DFT results

With PBEsol, we obtain for fluorite CdF2 in #225 (-2.4% (001) biaxial strain) a calculated smallest direct gap of 3.390 eV. Measurements on unstrained CdF2 (Fm-3m) find a smallest direct gap of 8.7 eV.